Calculated properties

AlI3 (P21/c) / rVV10 / mean atomic volume: 41 A^3/atom [lab value: volume = 41.17 Å³/atom (diffraction)]
Ba<sub>6</sub>Al<sub>4</sub>(B<sub>6</sub>O<sub>13</sub>)(B<sub>6</sub>O<sub>14</sub>)(BO<sub>3</sub>)<sub>2</sub> (P-1) / revPBE+D3 / mean atomic volume: 13 A^3/atom [lab value: volume = 12.44 Å³/atom (290 K, diffraction)]
AlB2-type HfB2 (P6/mmm) / DFT (PBEsol) / mean atomic volume: 10 A^3/atom [lab value: volume = 9.90 Å³/atom (diffraction)]
Hf3Ge2 (P4/mbm) / hybrid DFT (HSE06) / mean atomic volume: 19 A^3/atom
KCu<sub>4</sub>AsS<sub>4</sub> (P2<sub>1</sub>) / SCAN / mean atomic volume: 19 A^3/atom [lab value: volume = 19.65 Å³/atom (293 K, diffraction)]
Ba<sub>3</sub>Gd<sub>2</sub>P<sub>4</sub>S<sub>16</sub> (Pbcn) / DFT (r2SCAN) / mean atomic volume: 26 A^3/atom [lab value: volume = 24.87 Å³/atom (293 K, diffraction)]
potassium peroxide (Cmce) / BEEF-vdW / mean atomic volume: 20 A^3/atom [lab value: volume = 19.10 Å³/atom (diffraction)]
cubic trivanadium silicide / revTPSS / mean atomic volume: 13 A^3/atom [lab value: volume = 13.24 Å³/atom (diffraction)]
LiBO2 (P21/c) / r2SCAN+D4 / mean atomic volume: 9 A^3/atom [lab value: volume = 9.26 Å³/atom (diffraction)]
L21 Ni<sub>2</sub>HfGa / r2SCAN0 / mean atomic volume: 14 A^3/atom [lab value: volume = 13.81 Å³/atom (diffraction)]
Pb<sub>2</sub>VO<sub>2</sub>(SeO<sub>3</sub>)<sub>2</sub>Cl (P2<sub>1</sub>) / HSEsol / mean atomic volume: 15 A^3/atom [lab value: volume = 15.75 Å³/atom (293 K, diffraction)]
lawsonite (CaAl<sub>2</sub>Si<sub>2</sub>O<sub>7</sub>(OH)<sub>2</sub>·H<sub>2</sub>O) (Cmcm) / B3LYP / mean atomic volume: 9 A^3/atom [lab value: volume = 8.88 Å³/atom (295 K, diffraction)]
PbVO2(SeO3)F (Pbca) / optB88-vdW / mean atomic volume: 15 A^3/atom [lab value: volume = 14.46 Å³/atom (293 K, diffraction)]
GdNi (Cmcm) / r2SCAN+D3 / mean atomic volume: 20 A^3/atom [lab value: volume = 20.62 Å³/atom (diffraction)]
argyrodite Ag<sub>8</sub>GeS<sub>6</sub> / r2SCAN0 / mean atomic volume: 20 A^3/atom [lab value: volume = 19.99 Å³/atom (diffraction)]
sodium hexafluoroaluminate (P2<sub>1</sub>/c) / rVV10 / mean atomic volume: 12 A^3/atom [lab value: volume = 11.75 Å³/atom (diffraction)]
Pd<sub>2</sub>ZrGa (Fm-3m) / LAK / mean atomic volume: 17 A^3/atom
α-manganese molybdate / AM05 / mean atomic volume: 14 A^3/atom [lab value: volume = 14.23 Å³/atom (diffraction)]
Cs<sub>2</sub>Hg<sub>3</sub>S<sub>4</sub> (Ibam) / AM05 / mean atomic volume: 30 A^3/atom [lab value: volume = 29.19 Å³/atom (293 K, diffraction)]
europium diselenide (I4/mcm) / vdW-DF2 / mean atomic volume: 29 A^3/atom
CuAlTe2 (I-42d) / vdW-DF3-opt2 / mean atomic volume: 28 A^3/atom
hexagonal rhenium diboride / DFT (PBE) / mean atomic volume: 9 A^3/atom [lab value: volume = 9.08 Å³/atom (diffraction)]
K<sub>2</sub>Mn(SO<sub>4</sub>)<sub>2</sub>·2H<sub>2</sub>O (P-1) / RPBE (remark: it relaxed far from the starting structure) / mean atomic volume: 14 A^3/atom [lab value: volume = 11.94 Å³/atom (diffraction)]
KAl3(SO4)2(OH)6 (R-3m) / DFT (r2SCAN) / mean atomic volume: 9 A^3/atom [lab value: volume = 9.42 Å³/atom (diffraction)]